Simulation summary

- Ca5 Ge3 Y1 (Imm2), compare: mixture: LDA against the same mixture relaxed again energy above the competing phase assemblage in the local-density approximation 75 meV per atom
- Hg1 K2 O2 (I4/mmm): r2SCAN meta-GGA mean atomic volume 21 Å^3/atom; vs experiment: volume = 21.42 Å³/atom (diffraction)
- Sc4Co7Ge (P-3m1): r2SCAN meta-GGA G-modulus 23 GPa, Young's modulus 66 GPa
- Ta3Re3N (Fd-3m), (111) surface: r2SCAN meta-GGA surface energy γ 2.7 J m⁻²
- Ba2 Ca3 Sb3 (P63/mcm): HSE06 hybrid DFT computed band gap 0.5 eV
- Al1 Na1 Ni2 Rb1 Rh2 Si3 (Pmm2): r2SCAN+rVV10 net spin moment 0.0 Bohr magnetons per atom
- Ca1 N1 Sr1 (P3m1): vdW-DF-cx net spin moment 0.0 Bohr magnetons per atom
- Ga1 Ir1 La2 O6 (P21/c): r2SCAN meta-GGA ρ 8.58 g/cm3, E_compound − E_competing phases 41 meV per atom, E_coh 6.06 eV/atom
- Mn1 Ni15 O16 (P-1): r2SCAN+U bulk elastic modulus 208 GPa
- Ac1 C2 Pa1 (R-3m), (10-17) surface: r2SCAN+rVV10 surface energy γ 1.1 J m⁻²
- Bi8 Br12 O8 Pd1 (C2/m): r2SCAN+rVV10 bulk elastic modulus 43 GPa
- CsGaS2-mC16: r2SCAN meta-GGA bulk elastic modulus 16 GPa